First-principles data

Sn₃Hg₃Se₂Te₄ (C2/m, #12), C2/m configuration, 33% heteroatomic pairs / GGA-PBEsol / volume 27 Å³/atom
ZrSe₂ (zirconium diselenide) (R3m, #160) / rVV10 / volume 26 Å³/atom
Ti₄CoCu₈Al₃ (P4/mmm, #123), +0.8% isotropic strain within the (001) plane / PET-OMat-S (machine-learned potential) / volume 14 Å³/atom
CsNa2VSe4 (I-42m) / PET-MAD-S 1.6+D3(BJ) (machine-learned potential) / volume 31 Å³/atom
C₁₀H₁₀CuN₂S₈ (P-1, #2) / rVV10 / volume 13 Å³/atom
Sc₃Hf₂TiIr₆ (Cmmm, #65) / LDA+SOC / volume 16 Å³/atom
Cd2Hg4S5Se (P3m1) / GGA-PBEsol / volume 26 Å³/atom
half-Heusler TiPtGe, -1.2% isotropic strain within the (110) plane / r²SCAN / volume 17 Å³/atom
LiNaPb2Cl6 (R3) / LDA / volume 24 Å³/atom
ScHf₃C₂Te₂ (P3m1, #156) / mBEEF / volume 17 Å³/atom
Zr₃O (P6₃22, #182), -1% isotropic strain within the (0001) plane / GGA-PBEsol / volume 17 Å³/atom; vs measured: unstrained Zr3O (R-3c): volume 17.83 Å³/atom (diffraction)
ordered In₀.₅Al₀.₅Ni (P4/mmm, #123) / LDA / volume 13 Å³/atom
MgSc₂GeO₆ (P-6m2, #187) / SevenNet-0 (machine-learned potential) / volume 12 Å³/atom
K₂ZrTiO₆ (Cm, #8), uniaxially strained by +0.8% along [100] / r²SCAN / volume 13 Å³/atom
Ir2InB (Cmcm), +1% uniaxial strain along [010] / PET-OMat-S (machine-learned potential) / volume 14 Å³/atom
In₂BAs₃ (I4/mmm, #139) / PET-MAD-S 1.6 (machine-learned potential) / volume 20 Å³/atom